Simulation summary

the learned potential PET-MAD, at its own relaxed structure and not DFT's run on Pd2Si (Fm-3m, #225) finished: volume V after geometry optimisation with a machine-learned force field = 15.22 Å^3/atom, formation energy ΔEf with structures relaxed and evaluated by a machine-learned interatomic potential = -0.658 eV per atom, ΔE_MLIP vs. competing phases (all phases MLIP-relaxed) = 32 meV/atom; vs measured: Pd2Si (P-62m): formation enthalpy -240 kJ/mol (298 K); Pd2Si (P-62m): volume 13.94 Å³/atom (diffraction)
the learned potential PET-OMATPES, at its own relaxed structure and not DFT's run on CuVN2 (R-3m) finished: volume V after geometry optimisation with a machine-learned force field = 10.41 Å^3/atom, formation energy ΔEf with structures relaxed and evaluated by a machine-learned interatomic potential = -0.386 eV per atom, ΔE_MLIP vs. competing phases (all phases MLIP-relaxed) = 280 meV/atom
the learned potential PET-MAD, at its own relaxed structure and not DFT's run on Ba3ZrO5 (Fmmm, #69) finished: volume V after geometry optimisation with a machine-learned force field = 19.84 Å^3/atom, formation energy ΔEf with structures relaxed and evaluated by a machine-learned interatomic potential = -3.067 eV per atom, ΔE_MLIP vs. competing phases (all phases MLIP-relaxed) = 201 meV/atom
the learned potential PET-MAD, at its own relaxed structure and not DFT's run on GaTaO2 (Pmma, #51) finished: volume V after geometry optimisation with a machine-learned force field = 14.78 Å^3/atom, formation energy ΔEf with structures relaxed and evaluated by a machine-learned interatomic potential = -2.149 eV per atom, ΔE_MLIP vs. competing phases (all phases MLIP-relaxed) = 63 meV/atom
the learned potential PET-MAD, at its own relaxed structure and not DFT's run on TiF4 (P-421m) finished: volume V after geometry optimisation with a machine-learned force field = 12.99 Å^3/atom, formation energy ΔEf with structures relaxed and evaluated by a machine-learned interatomic potential = -3.627 eV per atom, ΔE_MLIP vs. competing phases (all phases MLIP-relaxed) = -556 meV/atom; vs measured: TiF4 (Pnma): formation enthalpy -3.4188 eV/atom (298.15 K)
the learned potential PET-OMATPES, at its own relaxed structure and not DFT's run on CoMnFeCrN4 (P4/nmm) finished: volume V after geometry optimisation with a machine-learned force field = 11.69 Å^3/atom, formation energy ΔEf with structures relaxed and evaluated by a machine-learned interatomic potential = -0.352 eV per atom, ΔE_MLIP vs. competing phases (all phases MLIP-relaxed) = 68 meV/atom
the learned potential PET-MAD, at its own relaxed structure and not DFT's run on WGa5 (I4/mcm) finished: volume V after geometry optimisation with a machine-learned force field = 18.15 Å^3/atom, formation energy ΔEf with structures relaxed and evaluated by a machine-learned interatomic potential = 0.156 eV per atom, ΔE_MLIP vs. competing phases (all phases MLIP-relaxed) = 196 meV/atom
the learned potential PET-OMATPES, at its own relaxed structure and not DFT's run on BaCoNbN3 (Cmc21, #36) finished: volume V after geometry optimisation with a machine-learned force field = 14.35 Å^3/atom, formation energy ΔEf with structures relaxed and evaluated by a machine-learned interatomic potential = -0.729 eV per atom, ΔE_MLIP vs. competing phases (all phases MLIP-relaxed) = 117 meV/atom
the learned potential PET-MAD, at its own relaxed structure and not DFT's run on BiSbS4 (I41/a) finished: volume V after geometry optimisation with a machine-learned force field = 24.47 Å^3/atom, formation energy ΔEf with structures relaxed and evaluated by a machine-learned interatomic potential = -0.114 eV per atom, ΔE_MLIP vs. competing phases (all phases MLIP-relaxed) = 186 meV/atom
the learned potential PET-MAD, at its own relaxed structure and not DFT's run on Ba2C3 (Immm, #71) finished: volume V after geometry optimisation with a machine-learned force field = 23.11 Å^3/atom, formation energy ΔEf with structures relaxed and evaluated by a machine-learned interatomic potential = -0.170 eV per atom, ΔE_MLIP vs. competing phases (all phases MLIP-relaxed) = -59 meV/atom
the learned potential PET-MAD, at its own relaxed structure and not DFT's run on luberoite (Pt5Se4) finished: volume V after geometry optimisation with a machine-learned force field = 18.79 Å^3/atom, formation energy ΔEf with structures relaxed and evaluated by a machine-learned interatomic potential = -0.147 eV per atom, ΔE_MLIP vs. competing phases (all phases MLIP-relaxed) = 226 meV/atom; vs measured: volume 18.35 Å³/atom (diffraction), formation enthalpy -242.7 kJ/mol (monoclinic, 298 K)
the learned potential PET-MAD, at its own relaxed structure and not DFT's run on MgGeP2 (Pmc21, #26) finished: volume V after geometry optimisation with a machine-learned force field = 22.27 Å^3/atom, formation energy ΔEf with structures relaxed and evaluated by a machine-learned interatomic potential = -0.368 eV per atom, ΔE_MLIP vs. competing phases (all phases MLIP-relaxed) = 34 meV/atom